wurtzite InSb (space group P6₃mc), -3% biaxial strain in the (0001) plane | GGA-PBEsol (remark: without LO-TO splitting) | highest phonon wavenumber at q = 0 (without LO–TO splitting) 186 cm^-1 [measured: unstrained InSb (zincblende, F-43m): highest zone-centre phonon 179.6 cm⁻¹ (300 K, polarized micro-Raman)]
FrLi3S2 (space group P-3m1) | GGA-PBEsol | single-crystal elastic constant C13 6.60 GPa | single-crystal elastic constant C33 8.04 GPa | single-crystal elastic constant C44 6.17 GPa | Poisson's ratio from the Hill-averaged bulk and shear moduli 0.290 | longitudinal wave velocity of the polycrystalline aggregate 2.290 km/s | transverse elastic wave velocity in the polycrystal 1.246 km/s
HfSnPt2Se8 (space group P2/m) | r2SCAN+D3(BJ) | lattice parameter a 6.386 angstrom | lattice parameter b 3.759 angstrom | c lattice constant 11.84 angstrom | volumetric mass density 7.708 g/cc | mean nearest-neighbor separation 2.556 angstrom | lattice parameter β (conventional cell) 90.06 °
orthorhombic ZrRu₂In (space group Cmmm) | r2SCAN+SOC | mean density of states in a window of roughly ±0.4 eV centred on EF 0.636 states/eV per atom